Within LAK, Cd2GeO4 (I4/mmm) is found to have a calculated E_g of 1.56 eV. As measured, Cd2GeO4 (Pnma) has a band gap of 3.15 eV (powder, photoelectrolysis spectra). Within LDA, Ba2Fe2OSe2Br2 (I4/mmm) is found to have a calculated E_g of 0.00 eV. CO2 (P42/mnm) (at 1 GPa) was studied in LDA, where its calculated E_g equals 6.92 eV. Within PBEsol, MnTeS2 (R-3m) (+2% biaxial strain in the (0001) plane, other dimensions held) is found to have a calculated E_g of 0.00 eV. Within HSE06+D3(BJ), VS3 (P-1) is found to have a calculated E_g of 1.54 eV. CSe2 (P42/mnm) was studied in DD-RSH-CAM, where its calculated E_g equals 4.11 eV. Within PBEsol+D3(BJ), KAlSe2 (I4/mcm) (-1.2% biaxial strain in the (001) plane) is found to have a calculated E_g of 2.86 eV. Within GLLB-SC, SnO2 (P42/mnm) (on the lattice of TiO2) is found to have a calculated E_g of 5.46 eV. Experiment gives unstrained SnO2 (tetragonal, P42/mnm) a band gap of 3.54 eV (300 K). ScGe2SbTe5 (P3m1) (-2% biaxial strain in the (0001) plane) was studied in GW (G0W0@r2SCAN), where its calculated E_g equals 0.54 eV. Nb7Mo (P4/mmm) (-0.75% biaxial strain in the (110) plane) was studied in PBEsol, where its calculated E_g equals 0.00 eV. Within HSE06, CuMg3O4 (R-3m) is found to have a calculated E_g of 0.00 eV. Within LDA, Mn3Si (P63/mmc) (spins up-up-down) is found to have a calculated E_g of 0.00 eV. Experimentally, Mn3Si (Fm-3m) has a band gap of 0 eV (a metal, no gap). CBr2Se4 (Pna21) (+0.75% uniaxial strain along [010]) was studied in HSE06+D3, where its calculated E_g equals 2.47 eV. Within LDA, thiourea phase V (CH4N2S) is found to have a calculated E_g of 3.23 eV. Within r2SCAN+rVV10, Nb3VAu2 (C2/m) is found to have a calculated E_g of 0.00 eV. Within HSE03, TiRuRhAl (F-43m) is found to have a calculated E_g of 0.36 eV. Within DD-RSH-CAM, CdBe2HgTe4 (I-42m) is found to have a calculated E_g of 1.80 eV. W3MoO12 (I4mm) (-2% biaxial strain in the (110) plane) was studied in r2SCAN, where its calculated E_g equals 0.67 eV. Pb2SnSTe2 (I4/mmm) was studied in HSE06, where its calculated E_g equals 0.56 eV. Within PBEsol, Cr2AgSe4 (Fd-3m) (spins parallel) is found to have a calculated E_g of 0.00 eV. Within HSE06, KFeSe2 (C2/c) (+0.75% biaxial strain in the (001) plane) is found to have a calculated E_g of 2.01 eV. Within HSE06, Ge3Si3N8 (R3) is found to have a calculated E_g of 4.66 eV. Within MS0, Y4Ag2InGa (R-3m) is found to have a calculated E_g of 0.00 eV. Within sX-LDA, Ga4NP3 (P3m1) (at 6 GPa) is found to have a calculated E_g of 0.00 eV. Ag2GeSSe2 (Cmc21) (+2.4% biaxial strain in the (001) plane) was studied in HSE06, where its calculated E_g equals 1.28 eV. C28H15N5 (P-1) (at 2 GPa) was studied in rVV10, where its calculated E_g equals 0.00 eV. K2HgTiSe4 (I-42m) was studied in TPSS, where its calculated E_g equals 1.54 eV. C2H9N11O8 (C2/c) (at 0.5 GPa) was studied in DD-r2SCANH, where its calculated E_g equals 6.29 eV. MnGa2 (P4/mmm) was studied in optB88-vdW, where its calculated E_g equals 0.00 eV. Within HSE06@PBE, Zn6S2Se3Te (Pm) is found to have a calculated E_g of 1.84 eV. Within r2SCAN+rVV10, La6CoSn2 (P-62m) (+1.5% biaxial strain in the (0001) plane, other dimensions held) is found to have a calculated E_g of 0.00 eV. In3Al3Se2Te4 (Cm) (+1% biaxial strain in the (001) plane, other dimensions held) was studied in HSE06+D3, where its calculated E_g equals 1.90 eV.